DFT results

Q: What does r²SCAN give for NpIn3 [Pm-3m]?
A: The magnetic moment is 0.00 μB per atom.

Task: estimate the derived from AMSET without the carriers' screening of phonons (r2SCAN's bands fitted to HSE06's, with spin-orbit coupling), and from the phonons' Boltzmann equation (r2SCAN+rVV10) result for Mg2CdSeS2 [Cmc21].
Answer: peak figure of merit with holes at 900 K for the lattice scaled from 300 K 0.138

Task: estimate the HSE result for monoclinic potassium terbium palladium oxide (KTbPdO3) [C2/m, monoclinic] (remark: without LO-TO splitting).
Answer: highest zone-center phonon 711 cm⁻¹

Task: estimate the an optimally tuned hybrid (PBE-based) result for AgPt2Se4 [P2/m].
Answer: tuned share of exact exchange at short range 23.1 % and spread of the Wannier function that it's tuned on 2.64 Å²

Q: What does r2SCAN+rVV10 give for triclinic mercury chromium oxide (Hg3CrO6) [P-1, triclinic]?
A: The shear modulus is 14 GPa and the Young's modulus is 38 GPa.

Task: estimate the Meep, on r2SCAN result for CuPdO2 [Pmna] (gap: own, wavelength: 365, period: 100, width: 30, height: 150).
Answer: wire-grid extinction ratio at 365 nm 17.5 dB and wire-grid transmittance at 365 nm 68 %

Q: What does r²SCAN give for Sc6Mg2N [Fm-3m]?
A: The shear modulus is 47 GPa and the Young's modulus is 114 GPa.

Task: estimate the r2SCAN+rVV10 result for monoclinic NbSeSCl2 [C2/m, monoclinic].
Answer: bulk modulus 30 GPa

Task: estimate the r²SCAN result for tetragonal barium sulfide (BaS3) [P-421m, tetragonal].
Answer: volume 25.2 Å³ per atom
Measurements on BaS3 (P21212) find a volume of 24.16 Å³/atom (diffraction).

Task: estimate the r2SCAN+rVV10, harmonic result for CuHg2AlTe4 [I-4] (element: Hg).
Answer: lowest optical phonon at Γ (negative if imaginary) by r2SCAN 26 cm⁻¹, highest phonon at Γ without the LO shift by r2SCAN 314 cm⁻¹, lowest phonon among the waves that double the cell (negative if imaginary) by r2SCAN 22 cm⁻¹, most imaginary phonon (negative, or 0 if there is none) by r2SCAN 0 cm⁻¹, top of the phonon spectrum by r2SCAN 322 cm⁻¹ and mean phonon frequency by r2SCAN 122 cm⁻¹

Task: estimate the AMSET without the carriers' screening of phonons (r2SCAN's bands fitted to HSE06's, with spin-orbit coupling) result for tetragonal Cu2MgSiTe4 [I-42m, tetragonal].
Answer: mobility of holes at 300 K by AMSET 218 cm²/(V s), peak power factor with holes at 300 K by AMSET 15.8 μW/(cm K²), Seebeck coefficient with 10¹⁹ holes per cm³ at 300 K by AMSET 271 μV/K, peak figure of merit with holes at 300 K for an assumed lattice 0.36, mobility of holes at 300 K by AMSET along the second-best axis 196 cm²/(V s) and rate at which polar phonons scatter holes in the pure crystal at 300 K 15.3 per ps

Task: estimate the r2SCANh result for Ba4Ta2O9 [P63/m] (remark: without LO-TO splitting).
Answer: highest zone-center phonon 816 cm⁻¹

Q: What does r²SCAN give for La3Hg13 [Amm2]?
A: The calculated band gap is 0.00 eV.

Task: estimate the r²SCAN result for PrRhBr [P-3m1] (remark: 4f moments left out).
Answer: magnetic moment 0.00 μB per atom

Q: What does r²SCAN give for orthorhombic Y3GeSe2 [Immm, orthorhombic]?
A: The bulk modulus is 76 GPa.

Task: estimate the r2SCAN+rVV10, without spin-orbit coupling, over all directions result for Cs2AgSbCl6 double perovskite [Fm-3m, cubic].
Answer: electron effective mass 0.37 electron masses